Calculated properties

1. monoclinic C2Sc [No. 15]: PBEsol bulk modulus 114 GPa
2. cubic FeNSc3 [No. 221]: r2SCAN bulk modulus 110 GPa
3. monoclinic Hf2O8SiSn [No. 10]: MACE-MPA-0 (machine-learned potential) bulk modulus 198 GPa
4. Pd6Au5In [P2/m], on the lattice of Pd6Au5Ag: PBEsol bulk modulus 196 GPa
5. tetragonal Al4Co5Mo2Ni [No. 139]: PET-OMat-S (machine-learned potential) bulk modulus 193 GPa
6. orthorhombic Ir2MgNiZn2Zr3 [No. 38]: r2SCAN bulk modulus 142 GPa
7. rhombohedral BiSbSeTe2 [No. 160]: r2SCAN+D3(BJ) bulk modulus 32 GPa
8. Y4P3Bi [Pm-3m]: MACE-MPA-0 (machine-learned potential) bulk modulus 75 GPa
9. trigonal Al2Co3Cu [No. 156]: MACE-MPA-0 (machine-learned potential) bulk modulus 142 GPa
10. orthorhombic MnSe2Te2Zn3 [No. 35], on the lattice of MnNi3Te2Se2: r2SCAN bulk modulus 85 GPa
11. orthorhombic CdK2Si [No. 63]: r2SCAN bulk modulus 18 GPa
12. trigonal Ag2As4Mg2Sr3 [No. 164]: PET-MAD-S 1.6 (machine-learned potential) bulk modulus 51 GPa
13. Ca4S3 [R-3m]: PET-OMat-S (machine-learned potential) bulk modulus 41 GPa
14. TiNb15 [Pm-3m]: PBEsol bulk modulus 177 GPa
15. rhombohedral CoFe4Ga2 [No. 166]: MACE-MPA-0 (machine-learned potential) bulk modulus 152 GPa
16. rhombohedral CdHg4Se2Te3 [No. 160]: MACE-MPA-0 (machine-learned potential) bulk modulus 37 GPa
17. fcc nickel: PBEsol bulk modulus 227 GPa; vs experimental value: bulk modulus 187.6 GPa (0 K)
18. rhombohedral C4Hf5O [No. 166]: r2SCAN bulk modulus 233 GPa
19. ZrGaAl2 [P4/mmm]: vdW-DF2 bulk modulus 80 GPa
20. V2Ti3Hf2N7 [R3m]: PET-OMat-S (machine-learned potential) bulk modulus 256 GPa
21. trigonal NbO6Si2 [No. 162]: MACE-MPA-0 (machine-learned potential) bulk modulus 246 GPa
22. hexagonal BaCu2Rh3 [No. 191]: HSE06 bulk modulus 121 GPa
23. Rb4Te3Se [Pm]: PBEsol bulk modulus 15 GPa
24. La3AgO6 [P2/m], on the lattice of La3CuO6: SevenNet-0+D3(BJ) (machine-learned potential) bulk modulus 116 GPa